At the MACE-MPA-0 (machine-learned potential) level, tetragonal GaSbP2 (space group P-4m2) (in the unit cell of GaAlP2) shows a lowest Γ-point phonon frequency excluding acoustic modes (imaginary reported as negative) of -75.06 cm⁻¹.
At the rev-vdW-DF2 level, rhombohedral Bi2MnP2I2 (space group R-3m) (-1.5% biaxial strain in (0001), no Poisson relaxation) shows an avg. NN distance rNN of 2.866 angstrom, a min. P–1NN distance of 2.655 angstrom and a longest P bond length in the first coordination shell of 2.821 angstrom.
At the DFT (PBE) level, α-PbO2-type germania (space group Pbcn) (remark: doubtful: it includes the strain energy of another functional's geometry) shows a formation enthalpy of -1.52 eV per atom. Measurements on GeO2 (phase not stated) find a formation enthalpy of -128.6 kcal/mol, or -1.859 eV/atom (298 K).
According to revPBE, trigonal GeSi3 (space group P3m1) (external pressure of 1 GPa) has a lowest Γ-point phonon frequency excluding acoustic modes (imaginary reported as negative) of 86.76 cm⁻¹.
At the SevenNet-l3i5 (machine-learned potential) level, tetragonal tantala (space group I4/mmm) shows a V/N of 19.3 Å³/atom. Measurements on Ta2O5 (Pmmm) find a volume of 12.73 Å³/atom (diffraction).
At the DFT (LDA) level, ε-iron (external pressure of 6 GPa) shows an electronic DOS in a window of about ±0.2 eV centered on the Fermi energy of 1.126 states/eV per atom and an average Fermi velocity of 3.882 10⁵ m/s.
According to DFT (PBE), cubic thallium(I) iodide has a formation enthalpy of -0.72 eV per atom. Measurements on TlI (Cmcm) find a formation enthalpy of -123.8 kJ/mol (298 K).
At the SevenNet-0 (machine-learned potential) level, hexagonal Sn4AlInAs2 (space group P-6m2) shows a formation enthalpy of 0.02 eV per atom.
According to DFT (PBE), hexagonal NbTaN2 (space group P-6m2) ((0001)-plane biaxial strain: +2%) has an electronic DOS in a window of about ±0.2 eV centered on the Fermi energy of 0.213 states/eV per atom, an average Fermi velocity of 4.593 10⁵ m/s, an elastic strain energy of 18.42 meV/atom and a mean in-plane stress (negative in compression) of 13.59 GPa.
At the rev-vdW-DF2 level, WNbS2Te2 (space group P3m1) (-1% uniaxial strain along [11-20]) shows a V/N of 22.7 Å³/atom.
At the DFT (LDA) level, hexagonal titania (space group P63/mmc) shows an electron effective mass m* of 0.95 mₑ. Experiment gives TiO2 (anatase, I41/amd) an electron mass of 1 m_e (smallest effective mass, slightly oxygen-deficient).
At the DFT (PBE) level, orthorhombic VTiNb2O8 (space group Pmmm) shows a V/N of 11.3 Å³/atom.
According to hybrid DFT (HSE06), tetragonal GaSc5Y2N8 (space group P4/mmm) ((001)-plane biaxial strain: +1%) has a calculated min. direct gap of 1.140 eV.
At the DFT (r2SCAN) level, a two-dimensional crystal of GST124 (uniaxial ΔL/L0 = +0.5% along the in-plane direction orthogonal to a shortest lattice vector) shows an elastic strain energy of 0.108 meV/atom and an in-plane uniaxial stress (+ tensile, − compressive) of 0.404 N/m.
At the DFT (r2SCAN) level, orthorhombic MoW (space group Ama2) shows a longest W bond length in the first coordination shell of 3.098 angstrom.
At the EAM (force field) level, tetragonal NiPtFe6 (space group P4/mmm) (remark: doubtful: it relaxed to a cell whose proportions differ from the given one's by over 8%) shows a bulk elastic modulus of 193 GPa.